Simulation summary

DFT-HSE06 run on O22Sn5W8 (space group P63/m, hexagonal) finished: volume = 14 Å³/atom
revTPSS run on CaGeNi (space group P4/nmm, tetragonal) finished: volume = 19 Å³/atom
DFT-r2SCAN run on B6O13Zn4 (space group I-43m, cubic) finished: volume = 9 Å³/atom [experiment: volume 9.08 Å³/atom (240 K, diffraction)]
DFT-r2SCAN run on AlGe (space group P-1, triclinic) finished: volume = 21 Å³/atom
DFT-r2SCAN run on BaIn2PdSi (space group I4mm, tetragonal) finished: volume = 24 Å³/atom
r2SCAN+rVV10 run on Pd3Ta4Te16 (space group C2/m, monoclinic) finished: volume = 27 Å³/atom [experiment: volume 26.26 Å³/atom (diffraction)]
DFT-r2SCAN run on Al8BiIn3P12 (space group P1, triclinic) finished: volume = 23 Å³/atom
DFT-r2SCAN run on HfLi2N2 (space group P-3m1, trigonal) finished: volume = 10 Å³/atom
DFT-r2SCAN run on VNi8 (space group I4/mmm) finished: volume = 11 Å³/atom
r2SCAN+rVV10 run on BiO5SrV (space group P-1, triclinic) finished: volume = 15 Å³/atom
r2SCAN0 run on Ba16O15Te (space group Im-3m) finished: volume = 22 Å³/atom
vdW-DF3-opt2 run on In3Se4 (space group P-3m1, trigonal) finished: volume = 29 Å³/atom